DFT results

compound	symmetry	case	theory	atomic volume [A^3/atom]	observed
Fe₂CoPt	I4/mmm, #139	-	PBEsol	12.1	-
Heusler ZrCo2Sn	Fm-3m	-	PBEsol	14.9	volume 15.13 Å³/atom (diffraction)
Cs2Rb2NiPdSe4	Pmm2	-	PBEsol	29.2	-
CuNbO₃	P2₁/c, #14	-2% equibiaxial strain in (001)	r2SCAN	10.9	unstrained CuNbO3 (C2/m): volume 13.54 Å³/atom (diffraction)
Ba₂BiPbS₆	P4/mmm, #123	-	MACE-MPA-0 (machine-learned potential)	29.2	-
Y₂Pt₄MgGa	P-3m1, #164	-	OFR2	18.6	-
Ti₂FePd₉	P4/mmm, #123	-	HSE06	14.6	-
rock-salt GaP	Fm-3m	-	PBEsol	16.5	GaP (F-43m): volume 20.24 Å³/atom (diffraction)